Computed values

With HSEsol, we obtain for Cu3SrGe4O12 (Im-3) (+2% (001) biaxial strain) a calculated band-gap energy of 3.1 eV. Calculations on Ni2PdMoGe2 (P4mm) (sheared by +3.6% between the [110] and [001] axes) with BLYP yield a DOS near EF (about ±0.2 eV) of 0.828 states/eV per atom. Calculations on AlTeS (P21/c) (with the lattice vectors of InTeS) with PBEsol yield a 589 nm reflectivity of 26.07 %, a real refractive index (589 nm) of 1.545, an extinction coefficient at 589 nm of 1.372, a real refractive index (193 nm) of 1.740 and an extinction coefficient at 193 nm of 2.131. Calculations on ordered CdSe0.8Te0.2 (R3m) (+0.5% (11-20) biaxial strain) with r2SCAN yield a calculated smallest valence-to-conduction band gap at the same k-point of 0.404 eV. When CdSe0.8Te0.2 (alloy, P63mc) is measured, the band gap is 1.56 eV (film, optical absorption). Calculations on Pb3CdS2Se2 (R3m) (-1.5% biaxial strain in the (11-20) plane) with evGW0@r²SCAN yield a calculated band-gap energy of 0.9 eV. Calculations on AuSi4P2 (C2/m) with PET-OMat-S (machine-learned potential) yield a V/N of 18 A^3/atom. Calculations on ZnPt2Fe (P4/mmm) (ε_biax = +2.4% in the (001) plane, all other strains zero) with PBEsol yield a mean nearest-neighbour distance of 2.678 angstrom, a shortest Zn–neighbor distance in the first coordination shell of 2.706 angstrom and a distance from zinc to the furthest atom in its first coordination sphere of 2.835 angstrom. With PBEsol, we obtain for Pb2OF2 (P42/nmc) an enthalpy of formation of -1.9 eV per atom. Calculations on FeCl2 (R-3m) with optB88-vdW yield a DOS near EF (about ±0.2 eV) of 0.879 states/eV per atom, a mean carrier speed at the Fermi energy of 1.374 10⁵ m/s, a spin polarization ratio near the Fermi energy of -100 %, a polycrystalline shear modulus in the Voigt-Reuss-Hill approximation of 14.72 GPa, an isotropic Young's modulus in the Voigt–Reuss–Hill (VRH) scheme of 38.01 GPa and an elastic constant C11 of 71.14 GPa. With r2SCAN, we obtain for Pd2Ni2GeTi (P4mm) a theoretical density of 8.973 g/cm3, a mean nearest-neighbour distance of 2.440 angstrom, a unit-cell parameter a of 3.610 angstrom, a c of 6.399 angstrom and a ⟨dNN⟩ (Ti site, 9-fold coordination) of 2.530 angstrom. With PBEsol, we obtain for CdSc2CSn (P4/mmm) (remark: without LO-TO splitting) a highest-frequency Γ mode without LO–TO splitting of 589 cm^-1. With r2SCAN, we obtain for C2H7N3Se2 (P-1) (remark: doubtful) a directionally averaged hole effective mass (harmonic mean) of 2.763 m0. Calculations on AgNCO (R3m) with WC yield a calculated smallest valence-to-conduction band gap at the same k-point of 1.884 eV. Calculations on MoHf3C4 (I4/mmm) with HSE06 yield a DOS near EF (about ±0.2 eV) of 0.276 states/eV per atom. Calculations on ordered Si1.5Ge0.5C3 (Cm) (uniaxial strain ∥ [100]: -2.4%) with PBEsol yield a calculated band-gap energy of 0.2 eV. With r2SCAN, we obtain for ZrPd6Bi (P4/mmm) a V/N of 17 A^3/atom. Calculations on W2Ba3O9 (R-3m) with DSH yield a calculated smallest valence-to-conduction band gap at the same k-point of 5.047 eV. With AM05, we obtain for In2NP (P3m1) (P3m1 atomic arrangement with 50% mixed pairs) a calculated band-gap energy of 0.0 eV. Calculations on Cu6Pt (R-3) (with the lattice vectors of NiCu6) with PBEsol+SOC yield a calculated band-gap energy of 0.0 eV. Calculations on Ga2Ba3O6 (R-3c) with SevenNet-0+D3(BJ) (machine-learned potential) yield an enthalpy of formation of -2.4 eV per atom. With PBEsol, we obtain for AlGa2PAs2 (Imm2) (-3% (010) biaxial strain) (remark: without LO-TO splitting) a highest-frequency Γ mode without LO–TO splitting of 432 cm^-1. With r²SCAN+D4, we obtain for carbon dioxide (CO2) (Pbcn) an enthalpy of formation of -1.4 eV per atom. With G0W0+BSE, we obtain for InNbO4 (P2/c) (+1.5% uniaxial strain along [010]) an electron–hole binding energy of the lowest direct excitonic state of 0.521 eV. Calculations on InCsI3 (R-3) (+1.5% (0001) biaxial strain) with r2SCAN yield a calculated smallest valence-to-conduction band gap at the same k-point of 0.926 eV.